ordered Cd0.5Zn0.5Se0.5Te0.5 (P3m1, trigonal) by DFT-PBEsol -> cell length a 4.264 Å, c-axis length 7.130 Å, density 5.684 g/cm^3, mean nearest-neighbour (NN) spacing 2.587 Å
rock-salt LaS, at a pressure of 1 GPa by DFT-PBEsol -> cell length a 5.785 Å, density 5.867 g/cm^3, mean nearest-neighbour (NN) spacing 2.892 Å, minimum first-shell distance around La 2.892 Å, maximum distance from La to its first-shell neighbors 2.892 Å, relative volume change -1.062 % [expt.: LaS (cubic, Fm-3m) at ambient pressure: density 5.61 g/cm³ (298 K); LaS (rock-salt, Fm-3m) at ambient pressure: a = 5.84 Å]
AlB2-type NbB2 (P6/mmm), at 2 GPa by DFT-PBEsol -> cell length a 3.090 Å, c-axis length 3.279 Å, density 7.013 g/cm^3, mean nearest-neighbour (NN) spacing 1.997 Å, minimum first-shell distance around B 1.784 Å, maximum distance from B to its first-shell neighbors 1.784 Å [expt.: NbB2 (hexagonal, P6/mmm) at ambient pressure: a = 3.1, c = 3.3 Å, density 6.97 g/cm³]
K1 S2 Y1 (R-3m, rhombohedral), at a pressure of 6 GPa by DFT-PBEsol -> cell length a 3.870 Å, c-axis length 20.87 Å, density 3.535 g/cm^3, mean nearest-neighbour (NN) spacing 2.759 Å, minimum first-shell distance around S 2.679 Å, maximum distance from S to its first-shell neighbors 2.679 Å [expt.: K1 S2 Y1 (NaFeO2 type, R-3m) at ambient pressure: a = 4.022, c = 21.856 Å]
ZrO2 (P42/nmc) by DFT-PBEsol -> cell length a 3.587 Å, c-axis length 5.176 Å, density 6.145 g/cm^3, mean nearest-neighbour (NN) spacing 2.077 Å, minimum first-shell distance around Zr 2.077 Å, maximum distance from Zr to its first-shell neighbors 2.077 Å [expt.: a = 5.11 Å (tetragonal, face-centred fluorite-type cell), density 6.1 g/cm³ (tetragonal)]
Cl1 La1 O1 (P4/nmm, tetragonal), at a pressure of 3 GPa by DFT-PBEsol -> cell length a 4.032 Å, c-axis length 6.735 Å, density 5.773 g/cm^3, mean nearest-neighbour (NN) spacing 2.578 Å, minimum first-shell distance around Cl 3.032 Å, maximum distance from Cl to its first-shell neighbors 3.344 Å [expt.: Cl1 La1 O1 (P4/nmm) at ambient pressure: density 5.41 g/cm³; Cl1 La1 O1 (PbFCl type, P4/nmm) at ambient pressure: a = 4.119, c = 6.883 Å]
Nb (Im-3m), at 3 GPa by DFT-PBEsol -> cell length a 3.255 Å, density 8.946 g/cm^3, mean nearest-neighbour (NN) spacing 2.819 Å, minimum first-shell distance around Nb 2.819 Å, maximum distance from Nb to its first-shell neighbors 2.819 Å, relative volume change -1.551 % [expt.: Nb (Im-3m) at ambient pressure: density 8.57 g/cm³ (at STP); Nb (bcc, Im-3m) at ambient pressure: a = 3.301 Å (293 K, hydrogen free)]
Ge2 Ru2 Y1 (I4/mmm, tetragonal) by DFT-PBEsol -> cell length a 4.206 Å, c-axis length 9.794 Å, density 8.365 g/cm^3, mean nearest-neighbour (NN) spacing 2.575 Å [expt.: a = 4.225, c = 9.837 Å (CeAl2Ga2 type)]
wurtzite BP by DFT-PBEsol -> cell length a 3.180 Å, c-axis length 5.275 Å, density 3.004 g/cm^3, mean nearest-neighbour (NN) spacing 1.952 Å [expt.: BP (cubic, F-43m): density 2.97 g/cm³]
V (Im-3m, cubic) by DFT-PBEsol -> cell length a 2.960 Å, density 6.525 g/cm^3, mean nearest-neighbour (NN) spacing 2.563 Å, average bond length from V to its 8 closest atoms 2.563 Å [expt.: a = 3.039 Å (bcc), density 6.022 g/cm³ (single crystal, 293 K)]
ordered Sc0.5Al0.5N (P-4m2, tetragonal), -0.8% biaxial strain parallel to (001) by DFT-PBEsol -> cell length a 3.225 Å, c-axis length 4.689 Å, density 3.403 g/cm^3, mean nearest-neighbour (NN) spacing 1.962 Å, minimum first-shell distance around Sc 2.064 Å, maximum distance from Sc to its first-shell neighbors 2.064 Å
SrMg2Sb2 (P-3m1), +1% biaxial strain in the (0001) plane by DFT-PBEsol -> cell length a 4.749 Å, c-axis length 7.706 Å, density 4.190 g/cm^3, mean nearest-neighbour (NN) spacing 2.981 Å, minimum first-shell distance around Sr 3.367 Å, maximum distance from Sr to its first-shell neighbors 3.367 Å [expt.: unstrained SrMg2Sb2 (Al2CaSi2 type, P-3m1): density 4.2 g/cm³ (X-ray density); unstrained SrMg2Sb2 (P-3m1): a = 4.701, c = 7.822 Å (polycrystal, powder X-ray diffraction)]